BaFe₂Se₄ (P6₃22) by DFT-PBEsol → largest on-site spin moment 2.865 Bohr magnetons; vs lab value: BaFe2Se4 (I4/m): ordered moment 2.09 μB (for Fe, at 2 K, by neutron diffraction, on a powder)
CrNbO₄ (chromium niobate) (Cmcm) by DFT-PBE (remark: not the ground state) → largest on-site spin moment 2.957 Bohr magnetons
GaFeO₃ (R3̄) by DFT-PBE → largest on-site spin moment 4.098 Bohr magnetons; vs lab value: GaFeO3 (Pna21): ordered moment 3.9 μB (for Fe, Fe1 site)
Sr2CoReO6 (I4/m) by PBE+U → largest on-site spin moment 2.480 Bohr magnetons
Co3In4Ga3 (Im-3m) by DFT-PBE → largest on-site spin moment 0.690 Bohr magnetons
NaFeP₃O₉ (P6̄c2) by DFT-r2SCAN → largest on-site spin moment 3.700 Bohr magnetons
Sr₂NiSn₂O₇ (P4̄2₁m) by DFT-r2SCAN → largest on-site spin moment 1.640 Bohr magnetons
SrCo₄B (Pnma) by DFT-PBE → largest on-site spin moment 1.510 Bohr magnetons
MnB12C2 (Imma) by DFT-PBE → largest on-site spin moment 4.170 Bohr magnetons
CdCl2-type nickel chloride (R3̄m), +2% biaxial (0001) strain at constant perpendicular cell length by LDA (VWN) → largest on-site spin moment 1.421 Bohr magnetons; vs lab value: unstrained NiCl2 (R-3m): ordered moment 2.11 μB (for Ni)
KTlMnO₂ (Ama2) by PBE+U → largest on-site spin moment 4.460 Bohr magnetons
hexagonal CsNiF3 (P63/mmc) by DFT-r2SCAN → largest on-site spin moment 1.740 Bohr magnetons; vs lab value: ordered moment 2.26 μB (for Ni, neutron diffraction)
Na₂CoSnO₄ (Pc) by DFT-r2SCAN → largest on-site spin moment 2.630 Bohr magnetons
CsRbMn₂F₁₀ (Pmc2₁) by PBE+U → largest on-site spin moment 2.960 Bohr magnetons
CoBr₂ (cobalt(II) bromide), nanosheet, +1.6% uniaxial strain along the shortest lattice vector by revPBE → largest on-site spin moment 2.486 Bohr magnetons, E(ε) − E(0) -0.629 meV per atom, 2D uniaxial stress σ (positive in tension) 0.422 N/m
Na₂Bi₂Fe₂O₇ (P3̄m1) by PBE+U → largest on-site spin moment 4.180 Bohr magnetons